In₂AuPd₂ (100) surface [No. 127], film thickness 7.4 Å by PBEsol => density of states N(E) averaged over approximately EF ± 0.2 eV 0.398 states/eV per atom
wolframite-type magnesium wolframate (001) surface [No. 13], film thickness 7.4 Å by PBEsol => calculated Eg^dir 2.899 eV; vs expt.: bulk MgWO4 (wolframite, monoclinic, P2/c): band gap = 4.06 eV
Co₂Gd₂BC₃ [No. 1] by PBEsol => mean atomic volume 12 A^3/atom
YScInAl [F-43m], (110) surface, 5.0 Å film by r²SCAN+SOC => surface energy 1.1 J/m^2
GaIn₃As₄ [No. 8], aluminum substituting for gallium (site 1 of 2), 1 in every 6 substituted by r2SCAN => energy of substitution -0.4 eV
distrontium silicate [No. 70] by GW (G₀W₀@r²SCAN) => calculated bandgap energy 6.1 eV
ScAsTe [Pnma], (010) surface, 5.8 Å film by r2SCAN => surface energy 1.0 J/m^2
AlCo₂MnSc₂ [No. 12] by PBEsol => E_form -0.4 eV atom⁻¹
NiTaSi [No. 216] by PET-OMat-S (machine-learned potential) => mean atomic volume 15 A^3/atom
Ti3Ge [Pm-3n], Sb substituting for Ge, 1 in 8 by r²SCAN+rVV10+SOC => density of states N(E) averaged over approximately EF ± 0.4 eV 1.318 states/eV per atom
Cu₂NiSr (10-10) surface [No. 166], film thickness 5.9 Å by r²SCAN+rVV10 (remark: doubtful) => density of states N(E) averaged over approximately EF ± 0.2 eV 0.636 states/eV per atom
Pd5Ni4 [Immm], (001) surface, 10.8 Å film by PBEsol => density of states N(E) averaged over approximately EF ± 0.2 eV 1.661 states/eV per atom, spin polarization ratio near the Fermi energy -73.33 %, maximum local spin moment 0.903 μ_B
Bi₂In₂CuAg (110) surface [No. 22], film thickness 7.2 Å by HSE06 (remark: doubtful: it includes the strain energy of another functional's geometry) => surface energy 0.4 J/m^2
MoTa₂ [No. 164], neutral molybdenum vacancy, 36 atoms per supercell by r2SCAN => density of states N(E) averaged over approximately EF ± 0.4 eV 1.006 states/eV per atom
CoTa [No. 63] by r²SCAN+SOC => density of states N(E) averaged over approximately EF ± 0.4 eV 1.036 states/eV per atom
Ga₂In₂BAs₅ (100) surface [No. 119], film thickness 7.9 Å by HISS (remark: doubtful: it includes the strain energy of another functional's geometry) => surface energy 0.6 J/m^2
Pd₂Co₃ [No. 156] by LDA => density of states N(E) averaged over approximately EF ± 0.4 eV 1.125 states/eV per atom, spin polarization ratio near the Fermi energy -56.49 %, maximum local spin moment 1.875 μ_B
NiLi₂O₂, (0001) film, ~10 Å thick, outermost Li replaced by Ag by HSE06 => net magnetization 0.4 μB per atom
La₂OSe₂ (100) surface [No. 36], film thickness 6.2 Å by r²SCAN+rVV10 => calculated bandgap energy 2.1 eV
Al₅Ni₂Pt₂Ru [No. 99] by HSE06 => density of states N(E) averaged over approximately EF ± 0.4 eV 0.266 states/eV per atom
Al₃Ga₄N₇ [No. 8], neutral nitrogen vacancy (site 5 of 7), 28 atoms per supercell by r2SCAN => mean outward displacement of first-shell atoms from the defect site -0.047 Å, maximum host-atom displacement Δr_max 0.086 Å
SnNb₂Ti [No. 131], zirconium substituting for niobium, 1 in every 16 substituted by LDA (remark: doubtful: it includes the strain energy of another functional's geometry) => energy of substitution -0.1 eV
BiSn₃Ag₄Ba₂ [No. 115], neutral barium-on-silver antisite defect (site 2 of 3), 30 atoms per supercell by r2SCAN => mean outward displacement of first-shell atoms from the defect site 0.387 Å, maximum host-atom displacement Δr_max 0.394 Å
MoTi₃C₄ (100) surface [No. 139], film thickness 4.3 Å by PBEsol => vacuum work function 3.7 eV